Simulation summary

BF5K2 (#14); DFT-HSE06; calculated band gap: 8.28 eV
aluminium phosphite (#176); DFT-HSE06; calculated band gap: 8.33 eV
AgBrHgTe (#55); DFT-HSE06; calculated band gap: 1.91 eV
CsSbO2 (C2/c); DFT-HSE06; calculated band gap: 3.46 eV
r-boron monosulfide (#166); DFT-HSE06; calculated band gap: 3.26 eV; vs measured: band gap = 3.1 eV (rhombohedral layered r-BS, powder, 300 K, UV-visible absorption spectroscopy)
CsRbHfO3 (cesium rubidium hafnium oxide) (#63); DFT-HSE06; calculated band gap: 4.93 eV
AgCdTaS4 (silver cadmium tantalum sulfide) (#23); r2SCAN+rVV10; calculated band gap: 2.16 eV
Ag2ZnSiS4 (Pc); DFT-HSE06; calculated band gap: 3.00 eV; vs measured: band gap = 3.28 eV (monoclinic, direct)
AgHgGaTe3 (C2221); HSE06+D3; calculated band gap: 0.91 eV
Cu2SiSe3 (Cc); DFT-HSE06; calculated band gap: 1.49 eV
KTl2InF6 (Fm-3m); DFT-HSE06; calculated band gap: 5.96 eV
ClOSW (#5); DFT-r2SCAN; calculated band gap: 1.04 eV
MgBeC (P4/nmm); DFT-r2SCAN; calculated band gap: 1.77 eV
silicon(IV) selenide (#33); DFT-HSE06; calculated band gap: 3.07 eV; vs measured: SiSe2 (phase not stated): band gap = 2.4 eV
Rh2Pd4H (rhodium palladium hydride) (#164); DFT-r2SCAN; calculated band gap: 0.00 eV
CrNbN2 (chromium niobium nitride) (#194); DFT-HSE06; calculated band gap: 0.06 eV
FH2Li3 (#164); DD-r2SCANH; calculated band gap: 7.19 eV
Na2CuSb (sodium copper antimonide) (#63); DFT-HSE06; calculated band gap: 0.98 eV
K4ZnAs2 (potassium zinc arsenide) (#166); DFT-r2SCAN; calculated band gap: 1.13 eV
Po2SbTl (#166); DFT-HSE06; calculated band gap: 0.00 eV
Hg2WTe2O8 (P-1); DFT-r2SCAN; calculated band gap: 3.25 eV
K3Nb3O12RbSb (#8); DFT-HSE06; calculated band gap: 3.57 eV
monoclinic potassium chlorate(V); DFT-HSE06; calculated band gap: 7.35 eV; vs measured: band gap = 8.0 eV (reflection and photoemission yield spectra)
PbSnBr2 (lead tin bromide) (#166); DFT-HSE06; calculated band gap: 0.00 eV